Simulation summary

formula	space group	theory	remark	result	observed
KWO2N	Pmc2_1	HSE06 hybrid DFT	-	calculated least direct gap 2.59 eV	-
Sn2OClF	Cmme	HSE06 hybrid DFT	-	calculated least direct gap 2.60 eV	-
Tl2Ag2ThTe4	C2/m	HSE06 hybrid DFT	-	calculated least direct gap 1.26 eV	-
BaSbO2Cl	Cmcm	HSE06 hybrid DFT	-	calculated least direct gap 4.04 eV	-
Ba3PbO4	R3m	HSE06 hybrid DFT	-	calculated least direct gap 3.64 eV	-
RhSi3As3	Cm	HSE06 hybrid DFT	-	calculated least direct gap 1.58 eV	-
InSe	R3m	HSE06+D3	-	calculated least direct gap 1.13 eV; density 5.72 g/cm³; energy above competing phases 7 meV/atom	smallest direct gap = 1.35 eV (rhombohedral), density = 5.59 g/cm³ (rhombohedral)
GeP2	Pmc2_1	HSE06 hybrid DFT	-	calculated least direct gap 1.93 eV	-
NaZn3ScS5	R3m	HSE06 hybrid DFT	-	calculated least direct gap 3.39 eV	-
SmNbO4	P2/c	HSE06 hybrid DFT	4f levels left out	calculated least direct gap 5.33 eV	SmNbO4 (monoclinic fergusonite, C2/c): band gap = 4.95 eV (powder, UV-vis diffuse reflectance)
Li3BN2	P42/mnm	HSE06 hybrid DFT	-	calculated least direct gap 5.23 eV	-
SnBrCl	Pnma	HSE06 hybrid DFT	-	calculated least direct gap 3.42 eV	-
Rb3Cd2Cl7	I4/mmm	HSE06 hybrid DFT	-	calculated least direct gap 4.52 eV	-
ZnGa2S4	P-42m	r2SCAN meta-GGA	-	calculated least direct gap 2.54 eV	-
LuAgSe2	P3m1	HSE06 hybrid DFT	-	calculated least direct gap 2.46 eV; density 7.08 g/cm³	LuAgSe2 (orthorhombic, AgErSe2 type, P212121): density = 7.64 g/cm³ (X-ray density)
Li2CN2	I4/mmm	HSE06 hybrid DFT	-	calculated least direct gap 4.89 eV	-
SrCaSi	Pnma	HSE06 hybrid DFT	-	calculated least direct gap 0.86 eV; density 2.84 g/cm³; energy above competing phases -19 meV/atom	-
LuScS3	Imm2	r²SCAN+rVV10	-	calculated least direct gap 2.17 eV	-
YLF (LiYF4)	-	r2SCAN meta-GGA	-	calculated least direct gap 8.96 eV	band gap = 10.3 eV (scheelite, single crystal)
CaPbTi2O6	Pc	r²SCAN+rVV10	-	calculated least direct gap 2.15 eV	-
Ra2ZnF6	Fm-3m	HSE06 hybrid DFT	-	calculated least direct gap 7.39 eV	-
InNbF6	P4_2/mcm	r²SCAN+rVV10	-	calculated least direct gap 2.69 eV	-
A-type Y2O3	-	HSE06 hybrid DFT	-	calculated least direct gap 6.03 eV	Y2O3 (cubic, Ia-3): band gap = 5.6 eV
AuSbTe	Pca21	HSE06 hybrid DFT	-	calculated least direct gap 0.57 eV	-
Si2(CN2)N2	Aea2	HSE06 hybrid DFT	-	calculated least direct gap 5.83 eV	-
HgBr	I4/mmm	HSE06 hybrid DFT	-	calculated least direct gap 3.41 eV	-
K3AlF6	Fm-3m	HSE06 hybrid DFT	-	calculated least direct gap 8.83 eV	-
RbRhTe2	R-3m	HSE06 hybrid DFT	-	calculated least direct gap 1.28 eV	-
NaHS	R3m	HSE06 hybrid DFT	-	calculated least direct gap 4.38 eV	-
KSnSb	P6_3mc	HSE06 hybrid DFT	-	calculated least direct gap 0.78 eV	-
AgNbO3	Pmc2_1	r2SCAN meta-GGA	-	calculated least direct gap 2.32 eV	AgNbO3 (Pbcm): band gap = 2.8 eV (polycrystal, UV-vis absorption)
Sr2ZnH6	Fm-3m	r²SCAN+rVV10	-	calculated least direct gap 1.83 eV	-